First-principles data

Formula, Space group, System, Functional, Remark, Result, experiment
Mo4 Nb2 Ni1 W1, P4/mmm, 1/1 superlattice, PET-OMat-S (machine-learned potential), -, bulk modulus 216 GPa, -
hcp Pd, -, -, PBE, -, volume 15.4 Å³ per atom, Pd (Fm-3m): volume = 14.75 Å³/atom (diffraction)
Hf1 N2 Nb1, P-6m2, -, PET-OMat-S (machine-learned potential), -, bulk modulus 288 GPa, -
As1 Mg3 P1, P-3m1, 2/2 superlattice, PBEsol, -, elastic constant C33 98.67 GPa; elastic constant C44 30.29 GPa; Poisson's ratio (Hill average) 0.302; longitudinal speed of sound in a polycrystal 5.739 km/s; transverse speed of sound in a polycrystal 3.059 km/s; elastic Debye temperature 374.2 K, -
AgAuPdSn, Pmn21, -, PBE, -, density of states within about 0.4 eV of the Fermi level 0.374 states/eV per atom, -
Zn2TeSe, P3m1, -, r2SCAN, -, mean electron effective mass 0.13 electron masses, -
Bi2 Se3, -, "sheet, parallel-stacked bilayer with Se directly above non-interfacial Se", PBE+D3, -, electron affinity 5.15 eV, -
Ce1 Cu2 P4 Y1 Zn2, Pc, 2/2 superlattice, PBE, -, net magnetic moment 0.09 μB per atom, -
LaPt2GeSi, P4/nmm, -, PBE, -, formation energy -1.04 eV per atom, -
C1 N1 Nb1 Ta1, P-6m2, 2/2 superlattice, PET-MAD-S 1.6 (machine-learned potential), -, formation energy -0.89 eV per atom, -
Fe2 Mn1 Ni1, Pmmm, -, vdW-DF-cx, -, density of states within about 0.4 eV of the Fermi level 1.242 states/eV per atom; spin polarisation near the Fermi level -2.22 %; largest spin moment on one atom 2.775 μB, -
Cd1 Mg2 Te4 Zn1, P-4m2, 1/1 superlattice, PET-MAD-S 1.6+D3(BJ) (machine-learned potential), -, volume 32.0 Å³ per atom, -
Cd2AsI, -, sheet, PBE+D3(BJ), -, formation energy -0.19 eV per atom, -
Se1 Te1 W1, -, "sheet, bilayer, 180° twist, Se above a hollow site", optB86b-vdW, doubtful, ionization potential 4.25 eV, -
FeCoPtNi, Pmmm, -, PBE, -, formation energy -0.15 eV per atom, -
Al2 As2 Bi1 In1, P3m1, -, HSEsol, -, computed band gap 0.00 eV, -